HSE06 run on KPrTiO4 (space group P-421m) (remark: 4f levels left out) finished: calculated least direct gap = 4.26 eV, calculated band gap with spin-orbit coupling = 4.19 eV
HSE06 run on monoclinic Cu2InSe2S (space group C2/m, No. 12) finished: calculated least direct gap = 0.27 eV, density = 5.36 g/cm³, energy above competing phases = 65 meV/atom
HSE06 run on Na2Te4O9 (space group P-1) finished: calculated least direct gap = 4.23 eV, calculated band gap with spin-orbit coupling = 4.08 eV
HSE06 run on orthorhombic BaTa2O6 (space group Pbam, No. 55) finished: calculated least direct gap = 5.09 eV; vs measured: BaTa2O6 (tetragonal, P4/mbm): band gap 3.8 eV
HSE06 run on rhombohedral Ag3NSeO3 (space group R3c, No. 161) finished: calculated least direct gap = 2.01 eV
HSE06+D3 run on hexagonal MoSe2 (space group P6_3/mmc, No. 194) finished: calculated least direct gap = 2.01 eV, calculated band gap with spin-orbit coupling = 1.11 eV, density = 7.46 g/cm³, energy above competing phases = -240 meV/atom; vs measured: smallest direct gap 1.6 eV (2H), band gap 1.16 eV (2H, single crystal, 300 K, FTIR transmission), density 6.9 g/cm³
HSE06 run on CuMg2InS4 (space group Pmn21) finished: calculated least direct gap = 2.43 eV, calculated band gap with spin-orbit coupling = 2.42 eV
HSE06 run on rhombohedral Cd2P2Se6 (space group R-3, No. 148) finished: calculated least direct gap = 2.43 eV
r2SCAN run on zircon-type LuPO4 (space group I4_1/amd, No. 141) finished: calculated least direct gap = 6.87 eV; vs measured: band gap 8.27 eV (approximate)
HSE06 run on tetragonal Ba2CoSi2O7 (space group P-42_1m, No. 113) finished: calculated least direct gap = 4.79 eV, density = 4.54 g/cm³, energy above competing phases = -16 meV/atom
r2SCANh run on rhombohedral V3MoO6 (space group R3, No. 146) finished: calculated least direct gap = 1.21 eV, density = 5.52 g/cm³, energy above competing phases = 18 meV/atom
HSE06 run on ZrGe2O6 (space group P42/mnm) finished: calculated least direct gap = 4.45 eV, calculated band gap with spin-orbit coupling = 4.45 eV
HSE06+D3 run on monoclinic Cu2GeS3 (space group Cc) finished: calculated least direct gap = 1.51 eV, calculated band gap with spin-orbit coupling = 1.50 eV, density = 4.60 g/cm³, energy above competing phases = -30 meV/atom; vs measured: band gap 1.65 eV (powder, 295 K, quantum-efficiency edge), density 4.36 g/cm³
HSE06 run on rhombohedral TlErTe2 (space group R-3m, No. 166) (remark: 4f levels left out) finished: calculated least direct gap = 2.01 eV, calculated band gap with spin-orbit coupling = 0.83 eV
r2SCAN run on monoclinic In4SnO8 (space group C2/m, No. 12) finished: calculated least direct gap = 1.75 eV
HSE06 run on tetragonal Ga2GeTe (space group I-42d, No. 122) finished: calculated least direct gap = 1.03 eV